First-principles data

At the PET-MAD, harmonic (on a structure that the potential relaxed and DFT didn't) level, orthorhombic Ca$_2$WH$_7$ (Fmm2) (element: H) shows a lowest Γ-point optical phonon frequency from a machine-learned potential (negative if imaginary) of -139 cm^-1, a maximum phonon frequency at Γ from a machine-learned interatomic potential (no NAC) of 1915 cm^-1, a MLIP-predicted frequency of the softest cell-doubling mode (negative for an unstable mode) of -234 cm^-1, an imaginary soft-mode frequency from an ML potential (most negative value, 0 if none) of -234 cm^-1 and a maximum phonon frequency (machine-learning potential) of 1915 cm^-1.
At the HSE06 level, orthorhombic Na$_3$Sm$_2$(BO$_3$)$_3$ (Ama2) (remark: 4f levels left out) shows a computed band gap of 5.63 eV.
According to r2SCAN+rVV10, rhombohedral BaPb$_2$Sb$_2$ (R$\bar{3}$m) has a net magnetic moment μ of 0.00 μ_B/atom.
At the r2SCAN+rVV10 level, BaSn(BO3)2 (Pa-3) shows an average volume per atom of 11.7 Å^3/atom.
Measurements on NiTe2 (P-3m1) find a band gap of 0 eV (a metal, no gap). At the HSE06 level, monoclinic nickel ditelluride (C2/c) shows a computed band gap of 0.88 eV.
At the r2SCAN+rVV10 level, rhombohedral Cs$_3$(PF$_6$)$_2$I (R$\bar{3}$c) shows a formation energy per atom of -2.93 eV atom⁻¹.
At the r2SCAN+rVV10 level, tetragonal CaSbBr (P4/nmm) shows a net magnetic moment μ of 0.00 μ_B/atom.
Experimentally, SnO2 (P42/mnm) has a density of 7 g/cm³ (cassiterite, synthetic) and a cohesive energy of 1381.1 kJ/mol (standard enthalpy of atomisation at 298 K). At the r2SCAN level, rutile stannic oxide shows a density of 6.90 g/cm^3 and a cohesive energy E$_c$ of 4.85 eV atom⁻¹.
At the PBEsol level, tetragonal Li$_2$InPb$_2$ (I4/mmm) shows an ω$_{ln}$ of 5.7 meV, a clean-limit London penetration depth of 43 nm, an intrinsic coherence length ξ$_0$ of 273 nm, a superconducting gap anisotropy on the Fermi surface of 40 % and a λ × mean-squared phonon energy of 93 meV².
According to PBEsol, at 300 K with vibrations, rhombohedral LaHfP$_2$ (R$\bar{3}$m) has a PBEsol volume at room temperature including vibrational effects of 21.46 Å^3/atom.
At the r2SCAN+rVV10 with independent particles and r2SCAN+rVV10's gap, where absorption reaches 1 per μm level, rhombohedral Tl$_2$BaS$_2$ (R$\bar{3}$m) (remark: by direct transitions alone, 0.46 eV above the indirect gap) shows an absorption onset (α = 1 μm⁻¹) of 2.38 eV.
At the HSE06 level, alpha-hafnium nitride bromide shows a computed band gap of 3.23 eV.